DFT results

P-AlTi3C, +2.4% (001) biaxial strain by r2SCAN -> cell volume per atom 15.0 Å³/atom
In2AlMg (F222, No. 22) by TM -> cell volume per atom 21.2 Å³/atom
manganese disilicide (P4/mmm, No. 123) by HSE06 -> cell volume per atom 12.7 Å³/atom
NbAu2 (P6/mmm) by WC -> cell volume per atom 17.0 Å³/atom [experiment: volume 16.69 Å³/atom (diffraction)]
ordered Ba0.5Ca0.5ZnAl (P-3m1, No. 164) by PET-OMAD-S (machine-learned potential) -> cell volume per atom 24.3 Å³/atom
Ti4CuAl3 (P3m1) by PBEsol -> cell volume per atom 15.8 Å³/atom
WMo2CoRu (Fmm2) by PBEsol -> cell volume per atom 14.1 Å³/atom
AgKSe (P63/mmc, No. 194) by PET-MAD-S 1.6 (machine-learned potential) -> cell volume per atom 27.5 Å³/atom [experiment: AgKSe (P4/nmm): volume 25.84 Å³/atom (diffraction)]